crystal, space group, system, method, remark, maximum zone-center phonon frequency (no LO-TO splitting) [cm⁻¹], measured
orthorhombic yttrium orthoscandate (YScO₃), "Imma, no. 74", -, r2SCAN+D3(BJ), without LO-TO splitting, 714, -
cubic zirconium indium carbide Zr₃InC, "Pm-3m, no. 221", -, HSE06, without LO-TO splitting, 573, -
monoclinic C₂I₄S₂, "P2₁/c, no. 14", -, LDA, without LO-TO splitting, 796, -
ZnTi₃C₂ MAX phase, -, -, PET-MAD-S 1.6 (machine-learned potential), without LO-TO splitting, 641, -
hexagonal ZnCaOTe, "P6₃mc, no. 186", -, PBEsol, without LO-TO splitting, 573, -
orthorhombic Zn₄MgSe₄Te, "Imm2, no. 44", -, PBEsol, without LO-TO splitting, 321, -
BaAg2P2, I4/mmm, -, MACE-MPA-0 (machine-learned potential), without LO-TO splitting, 349, -
orthorhombic indium monochloride (InCl), "Cmcm, no. 63", under biaxial strain of -0.75% in the (001) plane, PBEsol, without LO-TO splitting, 133, -
hexagonal boron(III) chloride (BCl₃), "P6₃/m, no. 176", at a pressure of 4 GPa, HSE06+D3, without LO-TO splitting, 965, -
hexagonal cadmium(II) telluride, -, under biaxial strain of +1% in the (11-20) plane, PBEsol+D3(BJ), without LO-TO splitting, 161, unstrained CdTe (F-43m): highest zone-centre phonon 141 cm⁻¹ (Raman scattering)
In7PAs6, R3m, at 2 GPa, CHGNet 0.3.0 (machine-learned potential), without LO-TO splitting, 222, -
Cd2Mg2S3Se, Amm2, -, r2SCAN, without LO-TO splitting, 334, -
Pb7SnSe8, P4/mmm, -, PET-OMat-S (machine-learned potential), without LO-TO splitting, 131, -
rhombohedral lead molybdenum oxide Pb₃MoO₆, "R-3, no. 148", -, r2SCAN, without LO-TO splitting, 723, -
tetragonal W-Mo-Al compound W₂MoAl, "P4₂/mmc, no. 131", -, PBEsol, without LO-TO splitting, 361, -
rhombohedral scandium indium nitride Sc₄In₃N₇, "R3m, no. 160", -, r2SCAN, without LO-TO splitting, 645, -